Simulation summary

Co20Os2ZnB6 (Fm-3m) | revTPSS | formation energy -0.17 eV atom⁻¹
Ag6Sn9GeP12 (I-4), temperature: 900, bands: hse06, carriers: electrons, doping: 19 | strained cells' levels (r2SCAN, without spin-orbit coupling) | conduction-band deformation potential 1.9 eV
GaVO4 (P21/c) | DFT-r2SCAN (remark: without LO-TO splitting) | highest optical phonon frequency at Γ 1048 1/cm
LiBeP (P63mc), start: r²SCAN, carriers: both | G0W0 from r2SCAN | smallest principal electron effective mass (G₀W₀) 0.29 m_e | m$_{e}$* (G0W0, heaviest direction) 4.25 m_e | assured G0W0 electron DOS effective mass 2.37 m_e | N$_{v}$*K* (electrons, G_0W_0) 13.4 | assured N$_{v}$*K* for electrons from one-shot GW 13.4 | minimum directional hole effective mass (G₀W₀) 0.14 m_e
X1-Lu$_{2}$SiO$_{5}$ | DFT-HSE06 | calculated minimum vertical gap between the valence and conduction bands 6.66 eV | calculated band gap with SOC 6.34 eV [observed: Lu2SiO5 (C2/c): optical gap 6.6 eV (8 K)]
Ba$_{2}$WO$_{4}$ (I4/mmm) | DFT-r2SCAN | maximum atomic magnetic moment μ$_{max}$ 0.68 μB | μ_0M_s 0.00 T | spin polarization ratio at the Fermi energy (absolute value) 0.00 % | energy gain of the FM state over the most stable alternative spin configuration -65 meV per magnetic atom
Tl$_{2}$Hg$_{4}$GaCl$_{9}$ (P$\bar{1}$) | HSEsol | volume 32.3 A^3/atom
MgZr$_{4}$N$_{6}$ (10$\bar{1}$) (C2/m) | DFT-PBEsol | surface formation energy 1.31 J/m2